B1 ZrN (under an applied pressure of 10 GPa) was studied in PBEsol, where its average DOS within approximately ±0.2 eV of the Fermi level equals 0.311 states/eV per atom, its mean carrier speed at the Fermi energy equals 10.74 10⁵ m/s, its modulus of rigidity (Hill average) equals 171.5 GPa, its isotropic Young's modulus in the Voigt–Reuss–Hill (VRH) scheme equals 434.9 GPa, its elastic constant C11 equals 681.1 GPa and its elastic constant C12 equals 128.3 GPa. As measured, ZrN (Fm-3m) at ambient pressure has a C11 of 471 GPa (295 K, neutron scattering). As measured, ZrN (NaCl type, Fm-3m) at ambient pressure has a shear modulus of 159 GPa. As measured, ZrN (fcc, Fm-3m) at ambient pressure has a Young's modulus of 510 GPa. As measured, ZrN (rock salt, Fm-3m) at ambient pressure has a C12 of 88 GPa. fluorite-type PtSn2 was studied in PW91, where its average DOS within approximately ±0.2 eV of the Fermi level equals 0.366 states/eV per atom and its mean carrier speed at the Fermi energy equals 8.851 10⁵ m/s. Within LDA, RuCu (P-6m2, hexagonal) is found to have an average DOS within approximately ±0.2 eV of the Fermi level of 1.184 states/eV per atom and a mean carrier speed at the Fermi energy of 3.850 10⁵ m/s. SrAg5 (P6/mmm, hexagonal) was studied in PBEsol, where its average DOS within approximately ±0.2 eV of the Fermi level equals 0.409 states/eV per atom. Ti2HfCN2 (P3m1, trigonal) was studied in PBEsol, where its average DOS within approximately ±0.2 eV of the Fermi level equals 0.355 states/eV per atom, its modulus of rigidity (Hill average) equals 191.0 GPa, its isotropic Young's modulus in the Voigt–Reuss–Hill (VRH) scheme equals 465.5 GPa, its elastic constant C11 equals 519.1 GPa, its elastic constant C12 equals 139.6 GPa and its elastic constant C13 equals 166.4 GPa. Within PBE, LaGa2 (P6/mmm) is found to have an average DOS within approximately ±0.2 eV of the Fermi level of 0.539 states/eV per atom and a mean carrier speed at the Fermi energy of 4.700 10⁵ m/s. Within PBEsol+SOC, BaGe (Cmcm, orthorhombic) is found to have an average DOS within approximately ±0.2 eV of the Fermi level of 0.331 states/eV per atom. RuO2 (P42/mnm) (on the lattice of RhO2) was studied in PBE, where its average DOS within approximately ±0.2 eV of the Fermi level equals 0.561 states/eV per atom. L12 ScAl3 (Pm-3m, cubic) (with the lattice vectors of ScGa3) was studied in WC, where its average DOS within approximately ±0.2 eV of the Fermi level equals 0.309 states/eV per atom. BaSi4 (I4/mmm, tetragonal) was studied in PBEsol (remark: doubtful), where its average DOS within approximately ±0.2 eV of the Fermi level equals 0.379 states/eV per atom. Li2PdSb (F-43m, cubic) was studied in WC, where its average DOS within approximately ±0.2 eV of the Fermi level equals 0.311 states/eV per atom and its mean carrier speed at the Fermi energy equals 8.083 10⁵ m/s. VAs (P6_3/mmc, hexagonal) was studied in LDA, where its average DOS within approximately ±0.2 eV of the Fermi level equals 0.664 states/eV per atom and its mean carrier speed at the Fermi energy equals 2.183 10⁵ m/s. Pb2ZnSe2Te (I4/mmm, tetragonal) (with the lattice vectors of Pb2SnSe2Te) was studied in r2SCAN, where its average DOS within approximately ±0.2 eV of the Fermi level equals 0.243 states/eV per atom. V2AlC MAX phase was studied in LDA, where its average DOS within approximately ±0.2 eV of the Fermi level equals 0.541 states/eV per atom. Within PBE, beta1-NiZn is found to have an average DOS within approximately ±0.2 eV of the Fermi level of 0.310 states/eV per atom, a mean carrier speed at the Fermi energy of 7.281 10⁵ m/s, a ħω_p (directional average) of 6.187 eV, a Drude plasma frequency for light polarized in the basal plane of 5.318 eV, an unscreened plasma frequency along c of 7.634 eV and a direction-averaged ρλ of 10.04 10⁻¹⁶ Ω m². RhO2 (P42/mnm) was studied in PBE, where its average DOS within approximately ±0.2 eV of the Fermi level equals 0.601 states/eV per atom.